DFT results

According to PET-OMAD-S+D3(BJ) (machine-learned potential), In4SbAs2P in P-42m has a second-order elastic constant C44 of 32.98 GPa, a Poisson's ratio (Voigt–Reuss–Hill average) of 0.314, an empirically estimated Vickers hardness of 3.657 GPa, a polycrystalline longitudinal elastic wave velocity v_l of 3.985 km s⁻¹, a transverse sound velocity v_t of the polycrystalline aggregate of 2.074 km s⁻¹ and a Debye temperature (elastic) of 227.3 K. At the PBE level, rock-salt NbC shows a second-order elastic constant C44 of 165.7 GPa. Measurements on NbC (Fm-3m) find a C44 of 150 GPa (rock salt, single crystal). According to GFN1-xTB (tight binding), Ti3VWC5 in R3m, rhombohedral has a second-order elastic constant C44 of 160.1 GPa, a Poisson's ratio (Voigt–Reuss–Hill average) of 0.276, a polycrystalline longitudinal elastic wave velocity v_l of 7.708 km s⁻¹, a transverse sound velocity v_t of the polycrystalline aggregate of 4.285 km s⁻¹ and a Debye temperature (elastic) of 675.6 K. At the MACE-MPA-0 (machine-learned potential) level, Ba2TiPbO6 in P4mm, tetragonal shows a second-order elastic constant C44 of 61.25 GPa, a Poisson's ratio (Voigt–Reuss–Hill average) of 0.262, a polycrystalline longitudinal elastic wave velocity v_l of 5.203 km s⁻¹, a transverse sound velocity v_t of the polycrystalline aggregate of 2.954 km s⁻¹ and a Debye temperature (elastic) of 396.1 K. At the rigid-ion Morse (force field) level, stishovite (SiO2) shows a second-order elastic constant C44 of 129.7 GPa, a Poisson's ratio (Voigt–Reuss–Hill average) of 0.290, a polycrystalline longitudinal elastic wave velocity v_l of 11.10 km s⁻¹, a transverse sound velocity v_t of the polycrystalline aggregate of 6.029 km s⁻¹ and a Debye temperature (elastic) of 986.9 K. As measured, it has a C44 of 252 GPa (stishovite (rutile structure), 298 K), a Poisson's ratio of 0.204 (ultrasonic sound velocities), a longitudinal speed of sound of 11.9 km/s (stishovite), a transverse speed of sound of 7.16 km/s (stishovite, 300 K) and a Debye temperature of 1217 K (stishovite, from elastic constants, from room-temperature mean sound velocity). According to PET-OMAD-S (machine-learned potential), In3Al2As2Sb3 in R3m, rhombohedral has a second-order elastic constant C44 of 21.11 GPa. At the PBE+D3(BJ) level, HfSTe in R3m (on the lattice of MoSTe) shows a second-order elastic constant C44 of 24.95 GPa. According to PET-MAD-S 1.6 (machine-learned potential), NaAsNF in R3m, rhombohedral has a second-order elastic constant C44 of 33.23 GPa, a Poisson's ratio (Voigt–Reuss–Hill average) of 0.313, a polycrystalline longitudinal elastic wave velocity v_l of 5.102 km s⁻¹, a transverse sound velocity v_t of the polycrystalline aggregate of 2.663 km s⁻¹ and a Debye temperature (elastic) of 378.7 K. At the LDA level, TlBiS2 in P63/mmc, hexagonal shows a second-order elastic constant C44 of 29.39 GPa, a Poisson's ratio (Voigt–Reuss–Hill average) of 0.300, a polycrystalline longitudinal elastic wave velocity v_l of 3.286 km s⁻¹, a transverse sound velocity v_t of the polycrystalline aggregate of 1.755 km s⁻¹ and a Debye temperature (elastic) of 198.4 K. At the PET-OMat-S (machine-learned potential) level, AgAl2NbCo8 in P3m1, trigonal shows a second-order elastic constant C44 of 47.42 GPa. According to MACE-MPA-0 (machine-learned potential), Ba3ZrHf2O9 in P4/mmm, tetragonal has a second-order elastic constant C44 of 85.35 GPa, a Poisson's ratio (Voigt–Reuss–Hill average) of 0.252, a polycrystalline longitudinal elastic wave velocity v_l of 6.156 km s⁻¹, a transverse sound velocity v_t of the polycrystalline aggregate of 3.546 km s⁻¹ and a Debye temperature (elastic) of 474.7 K. At the GFN1-xTB (tight binding) level, wurtzite InAs in P63mc shows a second-order elastic constant C44 of 11.44 GPa, a Poisson's ratio (Voigt–Reuss–Hill average) of 0.376, an empirically estimated Vickers hardness of 2.170 GPa, a polycrystalline longitudinal elastic wave velocity v_l of 3.587 km s⁻¹, a transverse sound velocity v_t of the polycrystalline aggregate of 1.601 km s⁻¹ and a Debye temperature (elastic) of 176.9 K. Experiment gives InAs (F-43m) a Poisson's ratio of 0.3, a Knoop hardness of 390 kgf/mm², a longitudinal speed of sound of 4.28 km/s and a transverse speed of sound of 2.35 km/s. Experiment gives InAs (sphalerite, F-43m) a Debye temperature of 249 K (0 K). At the EAM (force field) level, Ag2Cu3 in R-3m, rhombohedral shows a second-order elastic constant C44 of 31.75 GPa, a Poisson's ratio (Voigt–Reuss–Hill average) of 0.374, a polycrystalline longitudinal elastic wave velocity v_l of 4.051 km s⁻¹, a transverse sound velocity v_t of the polycrystalline aggregate of 1.817 km s⁻¹ and a Debye temperature (elastic) of 250.9 K. At the LAK level, bcc W shows a second-order elastic constant C44 of 138.6 GPa, a free-carrier plasma energy averaged over all directions of 7.112 eV, a directionally averaged resistivity–mean free path product of 10.03 10⁻¹⁶ Ω m², a Poisson's ratio (Voigt–Reuss–Hill average) of 0.288, a polycrystalline longitudinal elastic wave velocity v_l of 5.183 km s⁻¹ and a transverse sound velocity v_t of the polycrystalline aggregate of 2.827 km s⁻¹. In experiments on W (Im-3m), the C44 is 152 GPa (cubic, single crystal), the plasma energy is 6.2 eV (295 K, Drude fit), the Poisson's ratio is 0.278, the longitudinal speed of sound is 5320 m/s (bcc) and the transverse speed of sound is 2.89 km/s (ultrasonic). In experiments on W (Im-3m), the product of resistivity and mean free path is 10.1 10⁻¹⁶ Ω m² (film, by Fuchs' model, Fuchs-Sondheimer fit of resistivity against thickness). According to SevenNet-0+D3(BJ) (machine-learned potential), SbGaAs2 in R3m, rhombohedral (remark: doubtful: the cell is unstable against strain in DFT) has a second-order elastic constant C44 of 2.18 GPa. According to PET-MAD-S 1.6 (machine-learned potential), Cd6STe5 in P-4m2 has a second-order elastic constant C44 of 19.03 GPa, a Poisson's ratio (Voigt–Reuss–Hill average) of 0.350, a polycrystalline longitudinal elastic wave velocity v_l of 3.243 km s⁻¹, a transverse sound velocity v_t of the polycrystalline aggregate of 1.556 km s⁻¹ and a Debye temperature (elastic) of 161.8 K. According to PET-OMat-S (machine-learned potential), TaTiCo6 in P-6m2, hexagonal has a second-order elastic constant C44 of 77.89 GPa, a Poisson's ratio (Voigt–Reuss–Hill average) of 0.311, a polycrystalline longitudinal elastic wave velocity v_l of 5.636 km s⁻¹, a transverse sound velocity v_t of the polycrystalline aggregate of 2.950 km s⁻¹ and a Debye temperature (elastic) of 432.1 K. At the PET-OMat-S (machine-learned potential) level, YCoPb5 in P4/mmm, tetragonal shows a second-order elastic constant C44 of 2.96 GPa and a Poisson's ratio (Voigt–Reuss–Hill average) of 0.425. At the SevenNet-0 (machine-learned potential) level, Co2PdSi6 in I4/mmm shows a second-order elastic constant C44 of 13.32 GPa. At the PET-OMAD-S (machine-learned potential) level, CdHgZn2Se4 in P3m1 shows a second-order elastic constant C44 of 17.18 GPa. According to LDA, Pd in Fm-3m, cubic has a second-order elastic constant C44 of 79.44 GPa. Measurements on Pd (Fm-3m) find a C44 of 71.7 GPa (single crystal). At the PET-OMAD-S+D3(BJ) (machine-learned potential) level, ZnSiN2 in R3m shows a second-order elastic constant C44 of 75.03 GPa. According to PET-OMAD-S (machine-learned potential), KNaPdH4 in I-4m2, tetragonal has a second-order elastic constant C44 of 5.95 GPa. According to PET-MAD-S 1.6+D3(BJ) (machine-learned potential), SnSiSSe3 in P3m1, trigonal has a second-order elastic constant C44 of 9.43 GPa and a Poisson's ratio (Voigt–Reuss–Hill average) of 0.269. At the MACE-MPA-0 (machine-learned potential) level, W3Zr2N5 in R-3m, rhombohedral shows a second-order elastic constant C44 of 75.23 GPa, a Poisson's ratio (Voigt–Reuss–Hill average) of 0.397, a polycrystalline longitudinal elastic wave velocity v_l of 4.951 km s⁻¹, a transverse sound velocity v_t of the polycrystalline aggregate of 2.050 km s⁻¹ and a Debye temperature (elastic) of 308.9 K. At the PET-OMAD-S (machine-learned potential) level, SnSi7C8 in P3m1 shows a second-order elastic constant C44 of 125.0 GPa, a Poisson's ratio (Voigt–Reuss–Hill average) of 0.195, an empirically estimated Vickers hardness of 23.09 GPa, a polycrystalline longitudinal elastic wave velocity v_l of 10.19 km s⁻¹, a transverse sound velocity v_t of the polycrystalline aggregate of 6.276 km s⁻¹ and a Debye temperature (elastic) of 927.0 K. According to SevenNet-l3i5 (machine-learned potential), InGaAlAs3 in P3m1, trigonal has a second-order elastic constant C44 of 24.02 GPa. According to rigid-ion Morse (force field), Li8GeO6 in R-3, rhombohedral has a second-order elastic constant C44 of 56.53 GPa, a Poisson's ratio (Voigt–Reuss–Hill average) of 0.368, a polycrystalline longitudinal elastic wave velocity v_l of 8.140 km s⁻¹, a transverse sound velocity v_t of the polycrystalline aggregate of 3.715 km s⁻¹ and a Debye temperature (elastic) of 616.0 K. According to rigid-ion Morse (force field), SnSiO4 in P-421m, tetragonal has a second-order elastic constant C44 of 95.49 GPa, a Poisson's ratio (Voigt–Reuss–Hill average) of 0.290, a polycrystalline longitudinal elastic wave velocity v_l of 8.441 km s⁻¹, a transverse sound velocity v_t of the polycrystalline aggregate of 4.590 km s⁻¹ and a Debye temperature (elastic) of 705.8 K. According to MACE-MPA-0 (machine-learned potential), WMo3O8 in R-3, rhombohedral has a second-order elastic constant C44 of 83.05 GPa, a Poisson's ratio (Voigt–Reuss–Hill average) of 0.322, a polycrystalline longitudinal elastic wave velocity v_l of 7.067 km s⁻¹, a transverse sound velocity v_t of the polycrystalline aggregate of 3.621 km s⁻¹ and a Debye temperature (elastic) of 534.9 K. At the MACE-MPA-0 (machine-learned potential) level, Cs2AuInI6 in P4/mmm, tetragonal shows a second-order elastic constant C44 of 5.99 GPa, a Poisson's ratio (Voigt–Reuss–Hill average) of 0.314, a polycrystalline longitudinal elastic wave velocity v_l of 2.361 km s⁻¹, a transverse sound velocity v_t of the polycrystalline aggregate of 1.230 km s⁻¹ and a Debye temperature (elastic) of 116.2 K. At the PET-OMat-S (machine-learned potential) level, InBNAs in R3m, rhombohedral (in the unit cell of InBNP) shows a second-order elastic constant C44 of 31.09 GPa.